Calculated properties

C6H16F2N4O2 in P1
functional: r2SCAN+rVV10
incompressibility: 23 GPa

Mg2Si in P4/nmm
functional: DFT-r2SCAN
incompressibility: 57 GPa
observed: Mg2Si (Fm-3m): bulk modulus 55 GPa

Ti2VIr2CuAl2 in P-4m2
functional: DFT-r2SCAN
incompressibility: 194 GPa

AsCaS3 in P21/c
functional: DFT-r2SCAN
incompressibility: 33 GPa

AlGeZr2 in P21/m
functional: DFT-r2SCAN
incompressibility: 124 GPa

Hf2NiSi in P21/m
functional: DFT-r2SCAN
incompressibility: 158 GPa

Bi2MnO6Sc in C2/c
functional: r2SCAN+U
incompressibility: 96 GPa

CrO8Sr4Ta in Cmmm
functional: r2SCAN+U
incompressibility: 137 GPa

cubic perovskite CaF3Rb
functional: DFT-r2SCAN
incompressibility: 55 GPa
observed: bulk modulus 50.33 GPa (perovskite, 298 K, adiabatic, ultrasonic pulse)

YHg2 in P6/mmm
functional: DFT-r2SCAN
incompressibility: 74 GPa

Y5Mg in P4/mmm
functional: DFT-r2SCAN
incompressibility: 41 GPa

F6Ga2Si in Pnnm
functional: DFT-r2SCAN
incompressibility: 14 GPa

Ag2Ga2Zn7 in C2/m
functional: DFT-r2SCAN
incompressibility: 80 GPa

Mg2SnY in P4/mmm
functional: DFT-r2SCAN
incompressibility: 56 GPa

BaAgZnF7 in P21/c
functional: DFT-r2SCAN
incompressibility: 59 GPa

B3Be4KO9 in P2/c
functional: DFT-r2SCAN
incompressibility: 117 GPa

F6FeMgSn in C2
functional: r2SCAN+U
incompressibility: 61 GPa

Ge4Pd3Pt in Pm
functional: DFT-r2SCAN
incompressibility: 141 GPa

BaAuF6 in P-1
functional: DFT-r2SCAN
incompressibility: 42 GPa

La4Mg3Rh2 in P2/m
functional: DFT-r2SCAN
incompressibility: 41 GPa

MnNb2O6 in C2/m
functional: r2SCAN+U
incompressibility: 116 GPa

Ge2InSr5 in I4/mcm
functional: DFT-r2SCAN
incompressibility: 30 GPa

NbRh in P4/mmm
functional: DFT-r2SCAN
incompressibility: 237 GPa

Au6Ba2Si3 in P-62m
functional: DFT-r2SCAN
incompressibility: 76 GPa